DFT results

Calculations on WTaSe3Te [P3m1] (-2.4% uniaxial strain along [11-20]) with optB86b-vdW yield a volume of 22.2 Å³/atom.
Calculations on AgCu<sub>5</sub>Sn<sub>2</sub> [Pm, monoclinic] with DFT-PBE yield a volume of 15.8 Å³/atom.
With DFT-PBEsol, we obtain for NaSnN [P6<sub>3</sub>mc, hexagonal] (-1% uniaxial strain along [0001]) a volume of 17.2 Å³/atom. As measured, unstrained NaSnN (P63mc) has a volume of 17.44 Å³/atom (220 K, diffraction).
Calculations on In<sub>3</sub>GaAl<sub>2</sub>N<sub>6</sub> [P3m1, trigonal] with DFT-PBEsol yield a volume of 13.1 Å³/atom.
With DFT-PBE, we obtain for ScTaS<sub>2</sub> [P-3m1, trigonal] (+3% biaxial strain in the (11-20) plane) a volume of 16.9 Å³/atom.
With MACE-MPA-0 (machine-learned potential), we obtain for calcite-type MgCO<sub>3</sub> a volume of 9.7 Å³/atom. In the lab, it shows a volume of 9.31 Å³/atom (diffraction).
With DFT-PBE, we obtain for TiVSiGe [Pmm2] a volume of 14.8 Å³/atom.
Calculations on ordered CuIn<sub>0.5</sub>Al<sub>0.5</sub>O<sub>2</sub> [P2/m, monoclinic] (-0.8% biaxial strain in the (001) plane) with DFT-PBE yield a volume of 12.0 Å³/atom.
Calculations on Cd5Zn2SSe6 [R3m] (+1.5% biaxial strain in the (10-10) plane) with MACE-MPA-0 (machine-learned potential) yield a volume of 28.1 Å³/atom.
With DFT-r2SCAN, we obtain for GaAlNP [P3m1, trigonal] (+2% biaxial strain in the (0001) plane) a volume of 15.6 Å³/atom.
With DFT-PBEsol, we obtain for dhcp Pd [P63/mmc] a volume of 14.6 Å³/atom. In the lab, Pd (Fm-3m) shows a volume of 14.71 Å³/atom (diffraction).
Calculations on SnOS [P2<sub>1</sub>3, cubic] with DFT (LDA) yield a volume of 15.7 Å³/atom.
Calculations on Ga<sub>2</sub>AlP<sub>3</sub> [P3m1, trigonal] (+2% biaxial strain in the (0001) plane) with DFT-PBEsol yield a volume of 20.8 Å³/atom.
Calculations on ordered Ta<sub>0.25</sub>Nb<sub>0.75</sub>S<sub>2</sub> [P2/m, monoclinic] with SevenNet-l3i5 (machine-learned potential) yield a volume of 20.3 Å³/atom.
With PBEsol+U, we obtain for K<sub>2</sub>ZnO<sub>2</sub> [Immm, orthorhombic] a volume of 17.3 Å³/atom.
With MACE-MPA-0+D3(BJ) (machine-learned potential), we obtain for LaP<sub>5</sub> [P2<sub>1</sub>/m, monoclinic] (-0.75% biaxial strain in the (001) plane) (remark: doubtful: it relaxed to a cell whose proportions differ from the given one's by over 8%) a volume of 18.9 Å³/atom.
With PBE+D3(BJ), we obtain for ordered MoS<sub>1.5</sub>Te<sub>0.5</sub> [P3m1, trigonal] (+1.5% uniaxial strain along [0001]) a volume of 19.0 Å³/atom.
Calculations on ScLuSi2O7 [C2] with SevenNet-0 (machine-learned potential) yield a volume of 12.2 Å³/atom.
With DFT-PBE, we obtain for WCrGe<sub>2</sub>Si<sub>2</sub> [Amm2, orthorhombic] (+2% biaxial strain in the (100) plane) a volume of 14.3 Å³/atom.
Calculations on Ti<sub>3</sub>Co<sub>3</sub>GeSi<sub>2</sub> [P-62m, hexagonal] (+2% uniaxial strain along [1-100]) with DFT-PBE yield a volume of 13.4 Å³/atom.
Calculations on vacancy-ordered double perovskite Cs<sub>2</sub>SnCl<sub>6</sub> [Fm-3m, cubic] with DFT-r2SCAN yield a volume of 32.0 Å³/atom. In experiments on Cs2SnCl6 (Fm-3m), the volume is 30.77 Å³/atom (diffraction).
With PET-OMAD-S+D3(BJ) (machine-learned potential), we obtain for ordered Cd<sub>0.8</sub>Hg<sub>0.2</sub>Te [I-4, tetragonal] (+2% biaxial strain in the (001) plane) a volume of 33.3 Å³/atom.
Calculations on β-PtO<sub>2</sub> [Pnnm, orthorhombic] with SevenNet-l3i5 (machine-learned potential) yield a volume of 11.2 Å³/atom.
Calculations on B82 Ni<sub>2</sub>In with DFT-PBEsol yield a volume of 13.4 Å³/atom. Experimentally, Ni2In (P63/mmc) has a volume of 13.56 Å³/atom (diffraction).